DFT results

| Compound | Space group | System | Method | Remark | Result | experiment |
|---|---|---|---|---|---|---|
| KAsS3 | No. 1 | Se_S (2-fold site), 1/18 substitution | HSE06 | - | theoretical largest Eg near the Fermi energy 2.797 eV; theoretical HOMO-LUMO gap 2.797 eV | - |
| 2H-gallium monophosphide | - | B_Ga, 1/18 substitution | HSE06+SOC | - | theoretical largest Eg near the Fermi energy 2.116 eV; theoretical HOMO-LUMO gap 2.116 eV | GaP (P63mc): band gap 2.19 eV (nanostructure, film, 10 K, photoluminescence excitation) |
| MoW11S6Te18 | No. 157 | - | B3LYP | doubtful | theoretical largest Eg near the Fermi energy 0.999 eV; theoretical HOMO-LUMO gap 0.999 eV | - |
| BaCaTe4 | P4/nbm | Sc substituting for Ca, 1 in 8 | HSE06 | - | theoretical largest Eg near the Fermi energy 0.641 eV; theoretical HOMO-LUMO gap 0.000 eV | - |
| Ba2ZnSn | No. 225 | Ca_Ba, 1/16 substitution | r2SCAN50 | doubtful | theoretical largest Eg near the Fermi energy 1.793 eV; theoretical HOMO-LUMO gap 1.793 eV | - |
| Cd3Zn4Te7 | P1 | As substituting for Te (site 3 of 7), 1 in 14 | r2SCAN+D4 | - | theoretical largest Eg near the Fermi energy 1.319 eV; theoretical HOMO-LUMO gap 0.000 eV | - |
| InCdBr3 | Pnma | - | PBEsol | - | theoretical largest Eg near the Fermi energy 1.911 eV; theoretical HOMO-LUMO gap 1.911 eV | - |
| pyrite-type SiN2 | - | Bi_Si, 1/16 substitution | HSE06 | - | theoretical largest Eg near the Fermi energy 2.265 eV; theoretical HOMO-LUMO gap 0.857 eV; net spin magnetic moment per cell 1 Bohr magnetons; maximum site-projected spin moment 0.159 Bohr magnetons | - |
| Ca4TiN4 | P-1 | Bi substituting for Ti, 1 in 4 | LDA | doubtful | theoretical largest Eg near the Fermi energy 0.628 eV | - |
| dipotassium hexafluorozirconate (K2ZrF6) | No. 15 | - | HSE06 | - | theoretical largest Eg near the Fermi energy 8.082 eV; theoretical HOMO-LUMO gap 8.082 eV | - |
| silver aluminium diselenide (AgAlSe2) | No. 115 | Ag_Se (q = 0), 32-atom host supercell | HSE06 | - | theoretical largest Eg near the Fermi energy 0.889 eV; theoretical HOMO-LUMO gap 0.604 eV; net spin magnetic moment per cell 1 Bohr magnetons; maximum site-projected spin moment 0.118 Bohr magnetons | undoped AgAlSe2 (chalcopyrite, I-42d): band gap 2.55 eV |
| Ga6AlP3As4 | No. 8 | - | TASK | - | theoretical largest Eg near the Fermi energy 1.867 eV; theoretical HOMO-LUMO gap 1.867 eV | - |
| In3Ga3Al2P8 | Pm | neutral P vacancy (site 5 of 8), 32-atom cell | DSH | - | theoretical largest Eg near the Fermi energy 0.523 eV; theoretical HOMO-LUMO gap 0.000 eV | - |
| K2PdF3Cl | No. 38 | v_Pd (q = 0), 28-atom host supercell | DD-r2SCANH | doubtful | theoretical largest Eg near the Fermi energy 2.846 eV | - |
| InGa3Al2N6 | C222 | - | LDA | - | theoretical largest Eg near the Fermi energy 1.825 eV; theoretical HOMO-LUMO gap 1.825 eV | - |
| Al7PSb6 | No. 119 | v_Al (q = 0) (site 1 of 4), 28-atom host supercell | HSE06 | doubtful: a missing or small moment may come from starting with too little spin, or none | theoretical largest Eg near the Fermi energy 0.860 eV; theoretical HOMO-LUMO gap 0.000 eV | - |